Computed values

## CsVN2 in Fd-3m, uniaxial strain ε = +0.5% along [110]
Hartree-Fock results
calculated Eg (direct): 7.664 eV

## B19 TiPt in Pmma, uniaxial strain ε = +3% along [010]
r²SCAN results
V/N: 16 Å3/atom
experiment: unstrained TiPt (Pm-3m): volume 16.26 Å³/atom (diffraction)

## Zr2TiS4Se2 in Cm
r2SCAN+D3(BJ) results
V/N: 22 Å3/atom

## LaTaN2O in Fmmm, -1.5% biaxial strain parallel to (001)
TASK results
calculated bandgap: 1.4 eV
experiment: unstrained LaTaN2O (perovskite): optical gap 2.0 eV (powder, 298 K, diffuse reflectance onset)

## Sn2Ge5Si in Pmm2
r²SCAN results
V/N: 25 Å3/atom

## CO2-III in Cmce
rVV10 results
remark: without LO-TO splitting
highest Γ-point phonon frequency: 2323 cm-1
experiment: CO2 (alpha-CO2 (cubic), Pa-3): highest zone-centre phonon 2344 cm⁻¹ (film, 65 K, infrared transmission spectroscopy)

## Zr2TiMoN4 in P2/m, -1.5% biaxial strain parallel to (100)
r²SCAN results
cell parameter a: 5.400 Å
unit-cell parameter b: 3.113 Å
unit-cell parameter c: 5.423 Å
ρ_calc: 7.381 g/cc
average nearest-neighbor distance: 2.175 Å
minimum distance from Ti to its nearest neighbors: 2.143 Å

## 1T-PdSe2, starting from the octahedral 1T polytype
r2SCAN+D3(BJ) results
ρ_calc: 7.409 g/cc
average nearest-neighbor distance: 2.521 Å
cell parameter a: 3.746 Å
unit-cell parameter c: 4.875 Å
minimum pair distance r_min around Pd sites: 2.521 Å
experiment: PdSe2 (distorted pyrite-type orthorhombic, Pbca): density 6.77 g/cm³